Computed values

r2SCANh predicts that open-framework silicon (Si24) (Cmcm) ([001] axis strained uniaxially by +1.6%) has a theoretical smallest direct gap of 1.244 eV. Experimentally, unstrained Si (Cmcm) has a smallest direct gap of 1.39 eV (powder, optical absorption edge).
HSE06+D3 gives C2N2O (Cmce) a mean electron mass of 0.92 m_e.
MACE-MPA-0 (machine-learned potential) predicts that ordered In₀.₅Ga₀.₂₅Al₀.₂₅Sb (Amm2) has an energy of formation of -0.1 eV/atom.
DFT-PBEsol predicts that Ba3LiMg4 (P4/mmm) has an energy of formation of 0.0 eV/atom.
DFT-r2SCAN gives LaLuAl2O6 (P-3m1) (at 20 GPa) a volume of 11 Å³/atom.
DFT-PBEsol gives ordered Mo₀.₅W₀.₅Pt₂Si₃ (Pm) a theoretical band gap of 0.0 eV.
DFT-PBEsol predicts that In₆WO₁₂ (R3̄) (+3.6% [0001] uniaxial strain, lateral dimensions fixed) has a theoretical band gap of 1.6 eV.
PBEsol+SOC predicts that YFeB (P4/nmm) (+3% biaxial strain parallel to (001), zero out-of-plane strain) has a net moment of 0.0 μB/atom.